Relaxed structures from a DFT study of 2H-MoS2 (P63/mmc) with Ti on 2% of the Mo sites (3.7×10²⁰ cm⁻³); bulk layered crystal, periodic array of neutral dopants, at the undoped r2SCAN+rVV10 lattice

They can include metastable forms, forms that only their symmetry keeps from distorting, and reference structures, such as a clean host or a free molecule. Many lattices were held, and may come from another functional.

A doped cell (49 Mo, 100 S and 1 Ti atoms), relaxed in r2SCAN+rVV10 on the undoped crystal's lattice:
150
Lattice="0 0 -12.4361 7.933 -13.7404 0 -7.933 -13.7404 0" pbc="T T T"
S 0 -23.792 -10.864
S -1.589 -21.047 -10.884
S 1.589 -21.047 -10.884
S -3.169 -18.318 -10.886
S 0 -18.312 -10.887
S 3.169 -18.318 -10.886
S -4.742 -15.585 -10.884
S -1.579 -15.577 -10.887
S 1.579 -15.577 -10.887
S 4.742 -15.585 -10.884
S -6.325 -12.837 -10.864
S -3.153 -12.833 -10.884
S 0 -12.829 -10.886
S 3.153 -12.833 -10.884
S 6.325 -12.837 -10.864
S -4.765 -10.08 -10.876
S -1.587 -10.077 -10.883
S 1.587 -10.077 -10.883
S 4.765 -10.08 -10.876
S -3.174 -7.328 -10.883
S 0 -7.328 -10.883
S 3.174 -7.328 -10.883
S -1.587 -4.58 -10.883
S 1.587 -4.58 -10.883
S 0 -1.826 -10.876
Ti 0 -25.649 -9.327
Mo -1.589 -22.869 -9.327
Mo 1.589 -22.869 -9.327
Mo -3.175 -20.143 -9.327
Mo 0 -20.136 -9.327
Mo 3.175 -20.143 -9.327
Mo -4.752 -17.411 -9.327
Mo -1.583 -17.402 -9.327
Mo 1.583 -17.402 -9.327
Mo 4.752 -17.411 -9.327
Mo -6.32 -14.674 -9.327
Mo -3.159 -14.665 -9.327
Mo 0 -14.661 -9.327
Mo 3.159 -14.665 -9.327
Mo 6.32 -14.674 -9.327
Mo -4.731 -11.922 -9.327
Mo -1.577 -11.912 -9.327
Mo 1.577 -11.912 -9.327
Mo 4.731 -11.922 -9.327
Mo -3.178 -9.163 -9.327
Mo 0 -9.161 -9.327
Mo 3.178 -9.163 -9.327
Mo -1.588 -6.412 -9.327
Mo 1.588 -6.412 -9.327
Mo 0 -3.659 -9.327
S 0 -23.792 -7.79
S -1.589 -21.047 -7.77
S 1.589 -21.047 -7.77
S -3.169 -18.318 -7.768
S 0 -18.312 -7.767
S 3.169 -18.318 -7.768
S -4.742 -15.585 -7.77
S -1.579 -15.577 -7.767
S 1.579 -15.577 -7.767
S 4.742 -15.585 -7.77
S -6.325 -12.837 -7.79
S -3.153 -12.833 -7.77
S 0 -12.829 -7.768
S 3.153 -12.833 -7.77
S 6.325 -12.837 -7.79
S -4.765 -10.08 -7.778
S -1.587 -10.077 -7.771
S 1.587 -10.077 -7.771
S 4.765 -10.08 -7.778
S -3.174 -7.328 -7.771
S 0 -7.328 -7.771
S 3.174 -7.328 -7.771
S -1.587 -4.58 -7.771
S 1.587 -4.58 -7.771
S 0 -1.826 -7.778
S 0 -25.649 -4.667
S -1.586 -22.901 -4.668
S 1.586 -22.901 -4.668
S -3.174 -20.153 -4.667
S 0 -20.154 -4.667
S 3.174 -20.153 -4.667
S -4.761 -17.405 -4.667
S -1.587 -17.405 -4.666
S 1.587 -17.405 -4.666
S 4.761 -17.405 -4.667
S -6.346 -14.656 -4.668
S -3.174 -14.656 -4.667
S 0 -14.656 -4.666
S 3.174 -14.656 -4.667
S 6.346 -14.656 -4.668
S -4.761 -11.909 -4.668
S -1.587 -11.908 -4.667
S 1.587 -11.908 -4.667
S 4.761 -11.909 -4.668
S -3.174 -9.161 -4.667
S 0 -9.16 -4.667
S 3.174 -9.161 -4.667
S -1.586 -6.412 -4.667
S 1.586 -6.412 -4.667
S 0 -3.663 -4.667
Mo 0 -23.817 -3.109
Mo -1.587 -21.069 -3.109
Mo 1.587 -21.069 -3.109
Mo -3.174 -18.321 -3.109
Mo 0 -18.321 -3.109
Mo 3.174 -18.321 -3.109
Mo -4.761 -15.572 -3.109
Mo -1.587 -15.572 -3.109
Mo 1.587 -15.572 -3.109
Mo 4.761 -15.572 -3.109
Mo -6.347 -12.824 -3.109
Mo -3.174 -12.824 -3.109
Mo 0 -12.823 -3.109
Mo 3.174 -12.824 -3.109
Mo 6.347 -12.824 -3.109
Mo -4.761 -10.077 -3.109
Mo -1.587 -10.076 -3.109
Mo 1.587 -10.076 -3.109
Mo 4.761 -10.077 -3.109
Mo -3.173 -7.328 -3.109
Mo 0 -7.328 -3.109
Mo 3.173 -7.328 -3.109
Mo -1.586 -4.58 -3.109
Mo 1.586 -4.58 -3.109
Mo 0 -1.831 -3.109
S 0 -25.649 -1.551
S -1.586 -22.901 -1.55
S 1.586 -22.901 -1.55
S -3.174 -20.153 -1.551
S 0 -20.154 -1.551
S 3.174 -20.153 -1.551
S -4.761 -17.405 -1.551
S -1.587 -17.405 -1.552
S 1.587 -17.405 -1.552
S 4.761 -17.405 -1.551
S -6.346 -14.656 -1.55
S -3.174 -14.656 -1.551
S 0 -14.656 -1.552
S 3.174 -14.656 -1.551
S 6.346 -14.656 -1.55
S -4.761 -11.909 -1.55
S -1.587 -11.908 -1.551
S 1.587 -11.908 -1.551
S 4.761 -11.909 -1.55
S -3.174 -9.161 -1.551
S 0 -9.16 -1.551
S 3.174 -9.161 -1.551
S -1.586 -6.412 -1.551
S 1.586 -6.412 -1.551
S 0 -3.663 -1.551
